Simulation summary

[optB88-vdW] cubic Fe1 Sb1 Y3 (Pm3̄m, No. 221): formation energy = -0.28 eV atom⁻¹
[HSE06] orthorhombic Nb1 O4 Sb1 (Cmc2₁, No. 36), under biaxial strain of +1.6% in the (001) plane: calculated band gap = 3.31 eV [measured: unstrained Nb1 O4 Sb1 (Pna21): band gap 3.1 eV (powder)]
[PET-OMat-S (machine-learned potential)] hexagonal Au3 Cu2 In1 (P6̄m2, No. 187): incompressibility = 105 GPa
[SCAN] cubic Fe1 Ga1 Mn1 Ni1 (F4̄3m, No. 216): DOS near EF (about ±0.2 eV) = 0.541 states/eV per atom, avg. Fermi velocity vF = 2.270 10⁵ m/s, spin polarization near the Fermi level = 68.86 %, maximum spin magnetic moment on a single atom = 3.167 μ_B
[HSE06+BSE] M'-yttrium orthotantalate (P2/c, No. 13), (100) in-plane biaxial strain of +2%, no out-of-plane cell relaxation: Eb^exc of the direct-exciton ground state = 1.113 eV, n_BSE(589 nm) = 2.176
[LDA] WC-type niobium(III) nitride (P6̄m2, No. 187): DOS near EF (about ±0.2 eV) = 0.131 states/eV per atom
[r2SCAN+SOC] Y2S3 (C2/c): formation energy = -2.42 eV atom⁻¹ [measured: Y2S3 (P21/m): formation enthalpy -1180 kJ/mol (298 K)]
[Stillinger-Weber (force field)] monoclinic Hg1 S1 Se1 Te2 Zn3 (Pm, No. 6): volume per atom = 25.9 Å³ per atom
[r²SCAN] GdInO3 (R-3c): volume per atom = 13.4 Å³ per atom [measured: GdInO3 (P63cm): volume 14.27 Å³/atom (273 K, diffraction)]
[PET-OMAD-S (machine-learned potential)] trigonal Hg2 Mg2 P4 Sr3 (P3̄m1, No. 164): formation energy = -0.76 eV atom⁻¹
[HSE06] monoclinic Ge6 Si3 Sn1 (Cm, No. 8), at 2 gigapascals: calculated band gap = 0.88 eV
[LDA] Mo2SSeTe2 (R3m): C13 = 20.22 GPa, C33 = 54.54 GPa, C44 = 23.77 GPa, Hill-averaged Poisson ratio = 0.214
[PBEsol] trigonal C2 Ge1 Pb2 Si1 (P3m1, No. 156): incompressibility = 61 GPa
[SevenNet-l3i5 (machine-learned potential)] monoclinic F2 Lu1 O6 Sc1 Se2 (Pm, No. 6): volume per atom = 15.5 Å³ per atom
[PET-MAD-S 1.6 (machine-learned potential)] monoclinic Au1 Na1 Pb1 Te2 (P2/c, No. 13): formation energy = -0.57 eV atom⁻¹
[HSE06] tetragonal Ag4 Al1 (I4/m, No. 87): calculated band gap = 0.00 eV
[r²SCAN] orthorhombic Ga1 Nb1 Ru3 Ti1 (Amm2, No. 38) (remark: without LO-TO splitting): maximum zone-center phonon frequency (no LO-TO splitting) = 284 cm⁻¹
[PET-MAD-S 1.6 (machine-learned potential)] trigonal Cd1 K1 Li1 S2 (P3m1, No. 156): C44 = 21.91 GPa, Hill-averaged Poisson ratio = 0.265, polycrystalline longitudinal elastic wave velocity vl = 4.498 km s⁻¹, transverse sound velocity vt of the polycrystalline aggregate = 2.544 km s⁻¹, θD^el = 295.1 K
[r2SCAN+D3(BJ)] monoclinic S1 Se2 Te1 Zr2 (Cm, No. 8), -1.5% strain along the [010] axis, no transverse cell relaxation (remark: without LO-TO splitting): maximum zone-center phonon frequency (no LO-TO splitting) = 305 cm⁻¹
[PBEsol] rhombohedral La1 O6 Sc3 (R3, No. 146) (remark: without LO-TO splitting): maximum zone-center phonon frequency (no LO-TO splitting) = 657 cm⁻¹
[PBEsol] tetragonal Br1 Ca1 Cl2 Cs1 (P4/mbm, No. 127): orientationally averaged electronic relative permittivity εr,∞ = 2.970, n∞ (orientational average) = 1.724, refractive index difference ne − no = 0.022
[LDA] trigonal Hf1 Mo1 S3 Te1 (P3m1, No. 156): DOS near EF (about ±0.2 eV) = 0.605 states/eV per atom
[HSE06] rhombohedral Ca1 Ni4 O8 (R3̄m, No. 166), under biaxial strain of +1.5% in the (0001) plane: net magnetization = 0.15 μB per atom
[r2SCAN+rVV10] WCu2Ni (P4/mmm), on the lattice of WRu2Ni: calculated band gap = 0.00 eV